formula  symmetry  method  remark  V/N [Å³/atom]  expt.
trigonal Rb4Al3InBi4H4  P3m1  MACE-MPA-0 (machine-learned potential)  -  29.6  -
monoclinic Cs6K4AgAuBi4  C2/m  DFT (r2SCAN)  -  43.6  -
orthorhombic Cd2ZnS3  Pmn2_1  DFT (r2SCAN)  -  23.3  -
monoclinic SnGe2SiS8  P2  revPBE0  -  26.3  -
Ca4Bi3SbSe8F4  I4mm  r²SCAN+D3(BJ)  -  23.2  -
orthorhombic ordered Sc0.2Al0.8N  Imm2  DFT (PBEsol)  doubtful: it relaxed to a cell whose proportions differ from the given one's by over 8%  11.2  -
ZnAg  Fd-3m  DFT (PBEsol)  -  15.4  ZnAg (Pm-3m): volume = 15.72 Å³/atom (diffraction)
tetragonal Hf3Si2  P4/mbm  DFT (PBEsol)  -  17.6  -
orthorhombic ordered In0.5Ga0.5As  Cmmm  r²SCANh  -  26.7  -
rhombohedral Cu2Ni3Ge2  R-3m  DFT (PBEsol)  -  11.9  -
triclinic HfZrVTe2Se4  P1  rVV10  -  26.2  -
rhombohedral La2MnGaO6  R-3  DFT (PBEsol)  -  11.7  -
Hf5ZrVSb2  Amm2  DFT (r2SCAN)  -  21.2  -
monoclinic SrHg2InSb  C2/m  PET-OMAD-S (machine-learned potential)  -  27.2  -
tetragonal TaRu3Ge2  P4/mmm  DFT (r2SCAN)  -  14.3  -
cubic MgS2  Pa-3  hybrid DFT (HSE06)  -  18.8  -
cubic NbCoSi  F-43m  MACE-MPA-0 (machine-learned potential)  -  15.3  -
orthorhombic Hf3CoPt2Ge3  Amm2  DFT (PBEsol)  -  16.0  -
tetragonal B2CS  I-42d  hybrid DFT (HSE06)  -  8.7  -
IrBiS  P213  PET-OMAD-S (machine-learned potential)  -  19.2  -
tetragonal Rh8Cu  I4/mmm  DFT (PBEsol)  -  13.3  -
hexagonal ScNbN2  P6_3/mmc  DFT (r2SCAN)  -  10.8  -
monoclinic Ba2InTe4  P2_1/m  r²SCAN+SOC  -  38.9  -
hexagonal Mg3BN3  P6_3/m  DFT (r2SCAN)  -  10.0  Mg3BN3 (P63/mmc): volume = 12.46 Å³/atom (diffraction)